{"compound": "Mg2CdO3", "space_group": "C2/m", "method": "PET-MAD-S 1.6+D3(BJ) (machine-learned potential)", "average volume per atom [Å3/atom]": 10.5}
{"compound": "GaAlO3(0001) surface", "space_group": "R-3", "system": "8.8 Å thick layer", "method": "DFT-PBE", "remark": "doubtful: it includes the strain energy of another functional's geometry", "surface energy [J/m2]": 1.09}
{"compound": "TiSiN2O", "space_group": "Cc", "system": "substitutional Al on the Si site, 1 out of 6", "method": "DFT-PBEsol", "length of lattice vector a [Å]": 9.603, "b [Å]": 5.818, "lattice constant c [Å]": 5.133, "mean dopant–neighbour distance over the 4 closest atoms [Å]": 1.833, "relative change in volume per atom [%]": 1.765}
{"compound": "Al4BSb5(100) surface", "space_group": "Imm2", "system": "4.2 Å thick layer", "method": "DFT-PBEsol", "IP [eV]": 5.15}
{"compound": "VCoSi", "space_group": "F-43m", "system": "(110) surface, 7.7 Å film", "method": "DFT-PBE", "surface energy [J/m2]": 2.68}
{"compound": "PdAl2", "space_group": "Fm-3m", "system": "(111) surface, 17.2 Å film", "method": "DFT-PBE", "surface energy [J/m2]": 1.08}
{"compound": "PtNiGe2(010) surface", "space_group": "Pmc21", "system": "18.2 Å thick layer", "method": "PET-OMat-S (machine-learned potential)", "surface energy [J/m2]": 1.44}
{"compound": "silver tetrachloroaluminate", "space_group": "C2/m", "method": "PET-OMat-S+D3(BJ) (machine-learned potential)", "G_VRH [GPa]": 8.02, "VRH-averaged elastic modulus E [GPa]": 21.35}
{"compound": "InAlS3", "space_group": "R3c", "system": "substitutional P on the S site, 1 out of 18", "method": "PET-OMat-S+D3(BJ) (machine-learned potential)", "energy of substitution [eV]": 2.19}
{"compound": "Sc2TiSiO7(010) surface", "space_group": "Cm", "system": "8.7 Å thick layer", "method": "DFT-PBEsol", "mean nearest-neighbor separation [Å]": 1.770, "z_max − z_min of the slab's atomic positions [Å]": 7.652, "minimum atomic pair distance r_min [Å]": 1.622}
{"compound": "TiTaNbC3", "space_group": "P3m1", "system": "substitutional vanadium on the Ta site, 1 out of 4", "method": "DFT (LDA)", "length of lattice vector a [Å]": 3.077, "lattice constant c [Å]": 7.522, "mean dopant–neighbour distance over the 6 closest atoms [Å]": 2.138, "relative change in volume per atom [%]": -1.600}
{"compound": "M'-type lutetium tantalate(010) surface", "system": "5.4 Å thick layer", "method": "DFT-PBEsol", "E_vac − E_CBM [eV]": 3.17}
{"compound": "Sn2S3Se", "space_group": "P3m1", "system": "neutral H interstitial, 24-atom cell, from the pure elements", "method": "PET-MAD-S 1.6+D3(BJ) (machine-learned potential)", "energy of formation [eV]": 0.36}
{"compound": "BeZn2S2Se", "space_group": "P3m1", "system": "(11-20) surface, 3.7 Å film", "method": "DFT (r2SCAN)", "mean nearest-neighbor separation [Å]": 2.157, "z_max − z_min of the slab's atomic positions [Å]": 2.543, "minimum atomic pair distance r_min [Å]": 2.002}
{"compound": "marcasite chromium diantimonide(010) surface", "system": "6.8 Å thick layer", "method": "DFT-PBEsol", "mean nearest-neighbor separation [Å]": 2.717, "z_max − z_min of the slab's atomic positions [Å]": 5.976, "minimum atomic pair distance r_min [Å]": 2.693}
{"compound": "quartz (silica)", "space_group": "P3121", "system": "(0001) surface plane, 9.1 Å thick layer", "experiment": "bulk SiO2 (quartz, P3121): band gap = 9.0 eV (approximate)", "method": "HSE06+D3(BJ)", "calculated band gap [eV]": 5.48}
{"compound": "ordered Hg0.4Zn0.6S", "space_group": "Cm", "system": "substitutional N on the S site (site 2 of 5), 1 out of 15", "method": "DFT-PBE", "remark": "doubtful: it includes the strain energy of another functional's geometry", "energy of substitution [eV]": 2.86}
{"compound": "indium monoselenide(010) surface", "space_group": "Pnnm", "system": "22.2 Å thick layer", "experiment": "InSe (R3m): work function = 4.5 eV ((001) face, XPS secondary-electron cutoff)", "method": "PW91", "work function Φ [eV]": 4.44}
{"compound": "SnS", "space_group": "Pnma", "system": "(010) surface, 6.0 Å film", "method": "DFT (r2SCAN)", "remark": "doubtful: it includes the strain energy of another functional's geometry", "surface energy [J/m2]": 0.44}
{"compound": "orthorhombic yttrium chromite(100) surface", "system": "11.1 Å thick layer", "method": "DFT-PBEsol", "remark": "not the ground state", "IP [eV]": 3.91}
{"compound": "CsRbSnCl6", "space_group": "F-43m", "method": "DFT-PBEsol", "formation enthalpy [eV/atom]": -1.59}
{"compound": "MoSSe", "space_group": "P63mc", "system": "ultrathin sheet, 2L", "method": "DFT (LDA)", "cleavage energy [J/m2]": 0.26}
{"compound": "ordered As2Se0.5S2.5", "system": "ultrathin sheet", "method": "HSEsol", "IP [eV]": 6.56}
{"compound": "ordered Cd0.5Hg0.5Te", "system": "(11-20) slab, roughly 9 Å in thickness, a {110} face of the cubic parent, outermost tellurium substituted with sulfur", "method": "DFT-PBEsol", "IP [eV]": 5.44}